Simulation summary

Pd2CuIn in P4/mmm
functional: r²SCAN
elastic Debye temperature: 311.7 K

PtAu in R-3m
functional: MACE-MPA-0 (machine-learned potential)
volume: 16.7 Å³/atom

PdRuF6 in P312
functional: GGA-PBEsol
density of states within about 0.2 eV of the Fermi level: 0.824 states/eV per atom
spin polarisation near the Fermi level: -43.48 %
largest spin moment on one atom: 1.234 μB

MnAl6 in Cmcm, -2.25% uniaxial strain along [001]
functional: GGA-PBEsol
volume: 14.9 Å³/atom

Mg2InSbO6 in R3
functional: HSE06
formation energy: -2.12 eV/atom

C2N4O4S3 in C2/c
functional: r2SCAN+D3(BJ)
lattice constant a: 13.78 Å
lattice constant b: 8.436 Å
lattice constant c: 8.398 Å
density: 2.057 g/cm³
mean distance to the nearest neighbour: 1.378 Å
β of the conventional cell: 127.4 °
experiment: b = 8.436 Å (single crystal, 293 K, single-crystal X-ray diffraction, on the paper's own axes)

C2F6Hg2O6S2 in P-1, at 3 GPa
functional: r2SCAN+D3(BJ)
lattice constant a: 4.826 Å
lattice constant b: 5.199 Å
lattice constant c: 9.214 Å
density: 5.089 g/cm³
mean distance to the nearest neighbour: 1.479 Å
shortest distance from F to its first shell of neighbours: 1.323 Å

MgBeZn4S6 in Cm
functional: PET-MAD-S 1.6 (machine-learned potential)
shear modulus (Hill average): 34.08 GPa
Young's modulus (Hill average): 88.73 GPa
Poisson's ratio (Hill average): 0.302
longitudinal speed of sound in a polycrystal: 5.840 km/s
transverse speed of sound in a polycrystal: 3.111 km/s
elastic Debye temperature: 386.8 K

Ge3Hg3Se5Te in C2/m
functional: GGA-PBEsol
formation energy: -0.13 eV/atom

MnAlB in Cmmm
functional: r²SCAN
remark: doubtful
lattice constant b: 16.67 Å

B8N2AsP3Sb2 in C2
functional: GW (G₀W₀@HSE06)
computed smallest direct gap: 2.163 eV
median energy of the optical transitions: 6.280 eV

Cu4As6N12O in I-43m, at 12 GPa
functional: GGA-PBEsol
density of states within about 0.4 eV of the Fermi level: 0.499 states/eV per atom
spin polarisation near the Fermi level: -3.03 %
largest spin moment on one atom: 0.058 μB

La4AlSbSe2 in P2/m
functional: HSE06
formation energy: -1.53 eV/atom

In2ZnN in Cmcm, -1.5% uniaxial strain along [100]
functional: MACE-MPA-0 (machine-learned potential)
volume: 17.5 Å³/atom

Pt3Ni in P4/mmm, +0.8% uniaxial strain along [001]
functional: AM05
net magnetic moment: 0.38 μB/atom

CsBH2F2 in Imm2
functional: DD-r2SCANH
computed band gap: 9.62 eV

SrMoCO2 in P4/mmm
functional: r²SCAN
formation energy: -1.47 eV/atom

La2MnZnAs2S2 in P-4m2
functional: GGA-PBEsol
largest spin moment on one atom: 3.677 μB

PbCdF4 in C2/m, on the lattice of PbCuF4
functional: GGA-PBEsol
bulk modulus: 56 GPa

C4H4O2 in P21, +1% biaxial strain in the (001) plane
functional: HSE06+D3
lattice constant a: 3.896 Å
lattice constant b: 7.135 Å
lattice constant c: 7.564 Å
density: 1.354 g/cm³
mean distance to the nearest neighbour: 1.124 Å
shortest distance from C to its first shell of neighbours: 1.091 Å
experiment: C4H4O2 (P21): a = 7.887, b = 7.121, c = 3.937 Å (single crystal, single-crystal X-ray diffraction, on the paper's own axes)

carbon dioxide (CO2) in Pa-3
functional: rVV10
computed smallest direct gap: 6.453 eV

ordered Ca2Mg0.5Cd0.5PAs in Cm, +1% biaxial strain in the (001) plane, other dimensions held
functional: HSE06
mean distance to the nearest neighbour: 2.742 Å
shortest distance from P to its first shell of neighbours: 2.548 Å
longest distance from P to its first shell of neighbours: 2.979 Å

cobalt (Co) in Pm-3n
functional: rSCAN
net magnetic moment: 1.86 μB/atom
experiment: Co (P63/mmc): saturation moment per atom 1.72 μB (from saturation magnetisation)

delafossite PtCoO2, +3% uniaxial strain along [0001], other dimensions held
functional: r²SCAN
density of states within about 0.2 eV of the Fermi level: 0.213 states/eV per atom
mean Fermi velocity: 5.110 10⁵ m/s
energy relative to the unstrained cell: 18.68 meV/atom
uniaxial stress, positive in tension: 18.87 GPa

CoAg3Cu4 in P2/m
functional: HSE06
computed band gap: 0.00 eV

ordered In0.6Al0.4P0.2Sb0.8 in C2, -1.5% biaxial strain in the (001) plane
functional: GGA-PBEsol
hole mass (harmonic mean over directions): 0.107 m_e
energy relative to the unstrained cell: 4.260 meV/atom
mean in-plane stress, positive in tension: -1.371 GPa

C4H10Br2CuN10 in P-1
functional: r2SCAN+D3(BJ)
longest distance from H to its first shell of neighbours: 1.089 Å

MgCdRh8Zn4Sn2 in I4/mmm
functional: r²SCAN
formation energy: -0.49 eV/atom

Y2WMoSi2C in Cm, +2% uniaxial strain along [001]
functional: PET-OMAD-S (machine-learned potential)
volume: 17.2 Å³/atom

HfWSe4 in P-3m1
functional: rVV10
lowest optical phonon at the zone centre (negative if imaginary): 16.78 cm⁻¹

Cr2Nb2C3 in C2/m
functional: MACE-MPA-0 (machine-learned potential)
remark: without LO-TO splitting
highest zone-center phonon frequency: 677 cm-1

MnFe5CoGe in P2/m, P2/m order with 29% unlike pairs
functional: GGA-PBEsol
volume: 11.1 Å³/atom